Computed values

formula	symmetry	case	functional	remark	result	experimental value
Li2VMoO4	C2/m	-	LDA	doubtful: it includes the strain energy of another functional's geometry	formation energy -2.47 eV/atom	-
wurtzite-derived zinc silicon nitride	-	-	HSE06@PBE	-	calculated smallest direct gap 5.198 eV	-
TiMo2IrO8	P2/m	-	MACE-MPA-0 (machine-learned potential)	-	bulk modulus 203 GPa	-
Ge5SiC2	P3m1	(11-20) face, thickness t = 9.0 Å	r2SCAN+D3(BJ)	doubtful: it includes the strain energy of another functional's geometry	surface energy 0.84 J/m2	-
In4BP5	Cm	-	PBE	-	volume 22.9 Å³/atom	-
Zr2Fe	I4/mcm	neutral Fe_i center, periodic cell with 24 atoms	LDA	-	density of states within about 0.4 eV of the Fermi level 1.032 states/eV per atom	-
SnGe	P3m1	Sb_Ge center (next to 4 Ge), substituted fraction x = 1/12	PBEsol	doubtful: it includes the strain energy of another functional's geometry	substitution energy 0.18 eV	-
RuCuAl4	R-3m	(11-20) face, thickness t = 8.1 Å	LDA	-	surface energy 1.60 J/m2	-
zinc telluride	-	(110) face, thickness t = 15.0 Å	HSE06@PBE	-	calculated smallest direct gap 2.513 eV	bulk ZnTe (F-43m): band gap 2.3 eV (bulk)
AuCuSn2	P-3m1	(11-20) surface, 6.3 Å film	PBEsol+D3	-	density of states within about 0.2 eV of the Fermi level 0.550 states/eV per atom	-
ZnGeP2	P-4m2	neutral Zn vacancy, 32-atom cell	PBEsol	doubtful	net spin moment of the cell 0.272 μB; largest spin moment on one atom 0.021 μB	-
Hf2Si3GeN8	Cm	-	SevenNet-l3i5 (machine-learned potential)	-	highest zone-centre vibration of the computed cell 917.7 cm⁻¹; energy of mixing from HfGe2N4 and HfSi2N4 in the R3m structure 20.91 meV/atom	-
CsLaSi4	C222_1	K_Cs center, 12.5% K substitution	PBEsol	-	density of states within about 0.4 eV of the Fermi level 0.320 states/eV per atom	-
rhodium metal	-	(001) face, thickness t = 9.6 Å	PBE	-	calculated band gap 0.00 eV	bulk Rh (Fm-3m): band gap 0 eV (a metal, no gap)
wurtzite AlN	P63mc	(10-10) surface, 8.1 Å film	r2SCAN+D3(BJ)	-	calculated smallest direct gap 3.116 eV	bulk AlN (wurtzite, P63mc): band gap 6.2 eV (298 K)
monoclinic zirconium dioxide	-	(001) face, thickness t = 5.3 Å	PBE	-	surface energy 1.04 J/m2	ZrO2 (monoclinic, P21/c): mean surface energy 2.9 J/m² (surface enthalpy, hydrated surface, averaged over facets, calorimetry on nanoparticles)